DFT-r2SCAN gives La6Rh3Pd in P21/m a bulk modulus of 46 GPa.
DFT-r2SCAN gives Al1 In2 P3 in No. 119 a bulk modulus of 75 GPa.
DFT-r2SCAN predicts that hafnium orthosilicate (HfSiO4) in No. 141 has a bulk modulus of 237 GPa.
r2SCAN+D4 predicts that bismuth telluride iodide (BiTeI) in No. 156 has a bulk modulus of 18 GPa. Measurements on it find a bulk modulus of 20.5 GPa (third-order Birch-Murnaghan fit).
r2SCAN+rVV10 predicts that Sr2SnBi2 in Immm has a bulk modulus of 40 GPa.
r2SCAN+U gives O5 Ti2 V1 in No. 15 a bulk modulus of 189 GPa.
r2SCAN+U+rVV10 predicts that F6 Mg2 Mn1 in No. 162 has a bulk modulus of 98 GPa.
DFT-r2SCAN gives antiperovskite Ca3SnO a bulk modulus of 60 GPa.
DFT-r2SCAN gives SrMgB2O5 in P21/c a bulk modulus of 89 GPa.
r2SCAN+rVV10 gives Ba5 Bi3 O1 in No. 140 a bulk modulus of 29 GPa.
DFT-r2SCAN gives Ba1 Cu3 Ge2 in No. 191 a bulk modulus of 76 GPa.
DFT-r2SCAN gives Ca2 Cu1 Pd2 in No. 71 a bulk modulus of 73 GPa.
DFT-r2SCAN gives pyrochlore thulium stannate a bulk modulus of 194 GPa.
DFT-r2SCAN gives Re1 Ru3 in No. 194 a bulk modulus of 356 GPa.
DFT-PBEsol gives chalcopyrite ZnGeSb2 in I-42d a bulk modulus of 52 GPa.
DFT-r2SCAN gives Se4 Sn3 in No. 166 a bulk modulus of 28 GPa.
DFT-r2SCAN predicts that Fe8 Ga2 Ge1 in No. 12 has a bulk modulus of 150 GPa.
r2SCAN+U predicts that melilite-type Ba2CoSi2O7 has a bulk modulus of 93 GPa.
DFT-r2SCAN predicts that Dy1 Ge1 Ir1 in No. 62 has a bulk modulus of 148 GPa.
DFT-r2SCAN gives La2 O9 Si3 in No. 176 a bulk modulus of 60 GPa.
DFT-r2SCAN gives Ni2 Rh1 Y6 in No. 71 a bulk modulus of 65 GPa.
r2SCAN+rVV10 predicts that TlCa4O5 in I4/m has a bulk modulus of 116 GPa.
DFT-r2SCAN predicts that Bi(N3)3 in P-1 has a bulk modulus of 19 GPa.
r2SCAN+rVV10 gives ordered CdTe0.75Se0.25 in No. 121 a bulk modulus of 45 GPa.
DFT-r2SCAN gives GdGaO3 in Pnma a bulk modulus of 196 GPa.
DFT-r2SCAN gives Cu1 Fe2 Ge2 in No. 62 a bulk modulus of 124 GPa.
DFT-r2SCAN gives Co2 In3 Sn2 Zr4 in No. 55 a bulk modulus of 101 GPa.
DFT-r2SCAN predicts that beta-boric oxide in No. 36 has a bulk modulus of 174 GPa. Experimentally, it has a bulk modulus of 169.9 GPa (XRD equation of state).
r2SCAN+U predicts that ferrous titanate (FeTiO3) in No. 2 has a bulk modulus of 185 GPa. When FeTiO3 (ilmenite, R-3) is measured, the bulk modulus is 177 GPa (isothermal, K' fixed at 4, high-pressure X-ray diffraction).
DFT-r2SCAN predicts that ScHf6N8 in Fm-3m has a bulk modulus of 254 GPa.
r2SCAN+rVV10 predicts that Bi3 Sc4 Se1 in No. 65 has a bulk modulus of 70 GPa.
DFT-r2SCAN gives Cu2 La2 Sn1 in No. 127 a bulk modulus of 63 GPa.